Simulation summary

Q: What does GGA-PBEsol give for CuInSe2 in P3m1, trigonal (biaxial ε∥ = +1%, (0001) plane)?
A: The average volume per atom is 24 Å³ per atom.
Experimentally, unstrained CuInSe2 (I-42d) has a volume of 24.26 Å³/atom (diffraction).

Q: What does GGA-PBE give for Sn2GeSi2 in R3m, rhombohedral?
A: The average volume per atom is 27 Å³ per atom.

Task: estimate the SevenNet-l3i5 (machine-learned potential) result for Li2CuAl3O6 in C2/m, monoclinic.
Answer: average volume per atom 9 Å³ per atom

Q: What does MACE-MPA-0 (machine-learned potential) give for MgSiO3 in R3c, rhombohedral (uniaxial [0001] strain of -3%)?
A: The average volume per atom is 8 Å³ per atom.
Measurements on unstrained MgSiO3 (Pbca) find a volume of 10.39 Å³/atom (diffraction).